compound	space group	case	lab value	theory	remark	result
Co2NiPt	Amm2, orthorhombic	-	-	SevenNet-l3i5 (machine-learned potential)	-	bulk elastic modulus 220 GPa
NpPd3	Pm-3m, cubic	-	ordered moment = 2 μB (cubic, for Np, sublattice magnetization, constant up to 45 K)	DFT-PBEsol	-	DOS within ~0.4 eV of E_F 1.867 states/eV per atom; max. atomic spin moment m_s 3.170 Bohr magnetons
lanthanum ferrite	P4/mbm, tetragonal	-	LaFeO3 (orthorhombic perovskite, Pnma): ordered moment = 4.6 μB (for Fe)	DFT-r2SCAN	-	DOS within ~0.2 eV of E_F 0.248 states/eV per atom; spin polarisation in the vicinity of the Fermi level -14.55 %; max. atomic spin moment m_s 3.893 Bohr magnetons
CsCl-type MnRh	-	-	volume = 14.10 Å³/atom (diffraction)	DFT (LDA)	-	atomic volume 12.9 Å^3/atom
HfMo2S8	P-3m1, trigonal	-	-	rev-vdW-DF2	-	enthalpy of formation -0.59 eV per atom
Co2NiPd	P2_1/m, monoclinic	-	-	HSE12s	-	calculated band gap 0.00 eV
epsilon-Au3In	-	+2.25% biaxial strain in the (001) plane	-	SOGGA	doubtful	strain energy per atom 6.959 meV atom⁻¹
GdVO4	I41/amd	-	-	HSEsol	-	calculated band gap 4.36 eV
Al2In4Sr3	C2/m, monoclinic	-	-	HSEsol	-	calculated band gap 0.00 eV
AgCNO	Pm, monoclinic	-	-	rev-vdW-DF2	-	E_onset (α = 10 μm⁻¹) 2.741 eV; reflectivity R(λ = 589 nm) 21.77 %; index of refraction at 589 nm 2.736; extinction coefficient at 589 nm 0.174; index of refraction at 193 nm 1.312; extinction coefficient at 193 nm 1.443
Mg2Cd2ZnSe5	Imm2	-	-	DFT-r2SCAN	-	atomic volume 26.5 Å^3/atom
Mn4Co5	I4/mmm	-	-	DFT-r2SCAN	-	net spin moment 2.53 μB per atom
Al3In2N7Sc2	Cm, monoclinic	-2.4% uniaxial strain along [010]	-	CHGNet 0.3.0+D3(BJ) (machine-learned potential)	-	atomic volume 10.5 Å^3/atom
F6MoSr	R-3, rhombohedral	-	-	CHGNet 0.3.0 (machine-learned potential)	-	G_VRH 8.63 GPa; VRH-averaged elastic modulus E 22.02 GPa; elastic stiffness constant C11 28.56 GPa; elastic stiffness constant C12 2.60 GPa; elastic stiffness constant C13 16.78 GPa; elastic stiffness constant C33 25.76 GPa
GeNi2Si3Zr3	Cm, monoclinic	-	-	PET-OMat-S (machine-learned potential)	-	G_VRH 71.76 GPa; VRH-averaged elastic modulus E 185.1 GPa; Poisson's ratio (Voigt–Reuss–Hill average) 0.290; polycrystalline longitudinal sound velocity 6.147 km/s; polycrystalline transverse sound velocity 3.345 km/s; θ_D^el 443.1 K
Ag6Pd2SbSn3	Pmm2, orthorhombic	-	-	DFT-HSE06	-	DOS within ~0.4 eV of E_F 0.355 states/eV per atom
CsNbS4Tl2	I-42m, tetragonal	-	-	DFT-r2SCAN	-	atomic volume 31.7 Å^3/atom
GeSc2Ti	Cmcm, orthorhombic	on the lattice of TiNb2Ge	-	LDA+SOC	-	DOS within ~0.2 eV of E_F 1.512 states/eV per atom; max. atomic spin moment m_s 0.728 Bohr magnetons; largest orbital moment magnitude on any atom 0.009 Bohr magnetons
MnNi	P4/mmm, tetragonal	on the lattice of MnPd	-	DFT-r2SCAN	-	DOS within ~0.4 eV of E_F 0.579 states/eV per atom; max. atomic spin moment m_s 4.107 Bohr magnetons
LaN2	Fm-3m, cubic	-	-	DFT (LDA)	-	enthalpy of formation 0.20 eV per atom
CoPd4In	Cmmm	-	-	DFT-PBEsol	-	bulk elastic modulus 179 GPa
Co3FePdNi3	P4mm	-	-	DFT-r2SCAN	doubtful: the cell isn't fully relaxed	DOS within ~0.2 eV of E_F 0.783 states/eV per atom; spin polarisation in the vicinity of the Fermi level -62.35 %; max. atomic spin moment m_s 3.066 Bohr magnetons
AuCu3S2	R32, rhombohedral	-	-	SG4	-	atomic volume 18.2 Å^3/atom
copper germanium sulfide	Cm, monoclinic	Cm order	-	PET-OMat-S (machine-learned potential)	-	highest Γ-point phonon frequency of the simulation cell 333.1 1/cm; relative energy vs. Cc ordering 74.19 meV atom⁻¹